DFT results

[DFT-PBEsol] half-Heusler NiScSb (F4̄3m, no. 216): volume = 18 Å³/atom
[GFN1-xTB (tight binding)] W₃NbS₈ (Imm2, no. 44), -3% equibiaxial strain in (010): volume = 16 Å³/atom
[DFT-PBEsol] NiPdPt₂Ge₄ (Pm, no. 6), uniaxial [001] strain of -4.5%: volume = 15 Å³/atom
[rigid-ion Morse (force field)] ordered Sn₀.₂₅Si₀.₇₅O₂ (C2/m, no. 12): volume = 9 Å³/atom
[PBE+U] V₆Li₂O₁₃ (C2/m, no. 12): volume = 12 Å³/atom; vs experiment: volume 11.09 Å³/atom (293 K, diffraction)
[PBE+D3(BJ)] Na₂KSbI₆ (P4/m, no. 83): volume = 45 Å³/atom
[LAK] Al₂BeCSi (P3m1, no. 156), under 3 GPa: volume = 14 Å³/atom
[DFT-r2SCAN] Al₂GaP₂N (Imm2, no. 44): volume = 17 Å³/atom
[DFT-PBEsol] Co₂GeS₂Se (P2₁, no. 4), -2.4% equibiaxial strain in (010): volume = 13 Å³/atom
[DFT-r2SCAN] Zr₂ScKO₆ (Amm2, no. 38): volume = 14 Å³/atom
[DFT-r2SCAN] β-mercuric sulfide: volume = 26 Å³/atom; vs experiment: volume 25.05 Å³/atom (diffraction)
[DFT (LDA)] NbVO₄ (Cmmm, no. 65): volume = 11 Å³/atom